DFT results

Compound & Symmetry & System & Method & Remark & Result & experimental value \\
\hline
hexagonal close-packed aluminum & - & under uniaxial strain of -1.6% in the [0001] direction & DFT-PBEsol & - & density of states within about 0.2 eV of the Fermi level 0.422 states/eV per atom; mean Fermi velocity 14.56 10⁵ m/s & - \\
Si2C3 & Imma & - & rVV10 & doubtful: the k-mesh, or the interpolation on it, may be too coarse & density of states within about 0.2 eV of the Fermi level 0.229 states/eV per atom & - \\
C2Si3 & Imma & at a pressure of 4.5 GPa & AM05 & doubtful & density of states within about 0.2 eV of the Fermi level 0.174 states/eV per atom & - \\
PbHgSe2 & Amm2 & at a pressure of 1 GPa & DFT (LDA) & - & density of states within about 0.2 eV of the Fermi level 0.343 states/eV per atom; mean Fermi velocity 4.063 10⁵ m/s & - \\
Cr2MoTe6 & C2/m & - & r2SCAN+rVV10 & doubtful & density of states within about 0.2 eV of the Fermi level 0.401 states/eV per atom; spin polarisation near the Fermi level -7.69 %; largest spin moment on one atom 2.958 μB & - \\
AgInS2 & R-3m & at 16 GPa & WC & - & density of states within about 0.2 eV of the Fermi level 0.148 states/eV per atom & - \\
TiIrCoAl & F-43m & - & DFT-HSE06 & - & density of states within about 0.2 eV of the Fermi level 0.198 states/eV per atom; spin polarisation near the Fermi level 100 %; largest spin moment on one atom 1.573 μB & - \\
iron monoboride & I41/amd & at a pressure of 10 GPa & DFT-r2SCAN & - & density of states within about 0.2 eV of the Fermi level 0.473 states/eV per atom; spin polarisation near the Fermi level -17.52 %; largest spin moment on one atom 2.121 μB & FeB (Pnma) at ambient pressure: ordered moment = 1.1 μB (for Fe, 4 K, magnetisation) \\
U2Nb & P6/mmm & - & HSE03 & - & density of states within about 0.2 eV of the Fermi level 1.105 states/eV per atom; mean Fermi velocity 3.059 10⁵ m/s & - \\
Ta2NbMo5 & I4/mmm & - & DFT-HSE06 & - & density of states within about 0.2 eV of the Fermi level 0.449 states/eV per atom; shear modulus (Hill average) 100.5 GPa; Young's modulus (Hill average) 266.6 GPa; elastic constant C11 384.8 GPa; elastic constant C12 230.7 GPa; elastic constant C13 155.7 GPa & - \\
HgPb3S3Se & Pmmm & - & TASK & - & density of states within about 0.2 eV of the Fermi level 0.030 states/eV per atom & - \\
HfZrTi2Cr2Ru2 & P-4m2 & - & rVV10 & - & density of states within about 0.2 eV of the Fermi level 1.032 states/eV per atom; spin polarisation near the Fermi level -54.57 %; largest spin moment on one atom 1.426 μB & - \\